Compound & Symmetry & Case & Functional & Remark & Volume per atom [A^3/atom] & observed \\
\hline
IrSn & P2$_1$/c & - & r²SCAN & - & 17.8 & IrSn (P63/mmc): volume 19.05 Å³/atom (diffraction) \\
chromium trioxide & Pm-3m & - & PBEsol & not the ground state & 8.0 & CrO3 (Ama2): volume 14.71 Å³/atom (diffraction) \\
Ba$_2$FeO$_6$Pb & Fm-3m & - & PBEsol & not the ground state & 13.7 & - \\
Cu$_8$Sn & I4/mmm & - & PET-OMat-S (machine-learned potential) & - & 13.0 & - \\
IrRu$_3$Zr$_2$ & R-3m & - & r²SCAN & - & 16.5 & - \\
L10 AuFe & - & - & PET-OMat-S (machine-learned potential) & - & 15.2 & - \\
Al$_5$Cu$_3$Pt$_2$ & P4/mmm & +2.4% uniaxial strain along [110] & EAM (force field) & doubtful: it relaxed to a cell whose proportions differ from the given one's by over 8% & 14.9 & - \\
Au$_4$In$_3$Sb$_3$ & P3m1 & +2% biaxial strain in the (0001) plane & r²SCAN & - & 24.7 & - \\
AlCu$_2$GaS$_4$ & I-4 & -3% uniaxial strain along [110] & HSE06 & - & 18.5 & - \\
Ge$_2$Ni$_2$Yb & I4/mmm & +3% uniaxial strain along [001] & PBEsol & - & 15.7 & - \\
Cr2TaMoC4 & Pmm2 & - & MACE-MPA-0 (machine-learned potential) & - & 9.7 & - \\
Ru3CuGa4 & R-3m & at 4 GPa & MACE-MPA-0 (machine-learned potential) & - & 13.5 & - \\
chromium(II) sulfide & P6$_3$/mmc & +1.2% biaxial strain in the (0001) plane & LDA & - & 12.4 & unstrained CrS (P63/mmc): volume 14.81 Å³/atom (diffraction) \\
As$_4$CdCuGe$_2$ & I-4 & - & MACE-MPA-0 (machine-learned potential) & - & 24.2 & - \\
CaPb3Ge2O8 & C2 & +1% uniaxial strain along [010] & r2SCAN+SOC & - & 15.4 & - \\
Pd$_5$Pt & P-62m & - & PBEsol & - & 14.7 & - \\
TaVGe & Imma & -2.4% uniaxial strain along [100] & HSE06 & - & 14.7 & - \\
La$_3$MgRu & Pm-3m & +0.5% biaxial strain in the (001) plane & r²SCAN & - & 34.0 & - \\
AlInN$_3$Sc & P3m1 & -1.2% uniaxial strain along [0001] & SevenNet-l3i5 (machine-learned potential) & - & 13.6 & - \\
hafnium germanate & Cm & - & LAK & - & 12.9 & HfGeO4 (I41/a): volume 10.34 Å³/atom (diffraction) \\
HgSn2Se3 & I4/mmm & - & PET-OMat-S (machine-learned potential) & - & 26.7 & - \\
AgPd$_3$Sc$_2$ & P4mm & - & LDA & - & 16.2 & - \\
Sc$_3$Si$_2$Zn$_4$ & P-62m & - & r²SCAN & - & 16.4 & - \\
Pd$_7$Rh$_2$ & Fmmm & - & r²SCAN & doubtful & 14.8 & - \\
Ga$_2$PdPt$_3$Y$_2$ & P3m1 & - & r²SCAN & - & 18.7 & - \\
Cd4MnS4Se & I-4 & no spin & r²SCAN & - & 24.4 & - \\
CTe2 & Pnma & - & r2SCAN+D3(BJ) & - & 34.8 & - \\
CH6BF4N3 & R3m & - & rVV10 & - & 8.9 & volume 9.73 Å³/atom (diffraction) \\
Cu$_3$IrPt$_2$ & Pmmm & - & HSE12s & - & 13.5 & - \\
BeCd$_5$S$_2$Te$_4$ & P3m1 & - & LDA & - & 27.7 & - \\
silicon arsenide & Pnnm & at 8 GPa & r²SCAN & - & 18.3 & - \\
NbTaCo3Ir & R3m & - & MACE-MPA-0 (machine-learned potential) & - & 13.6 & - \\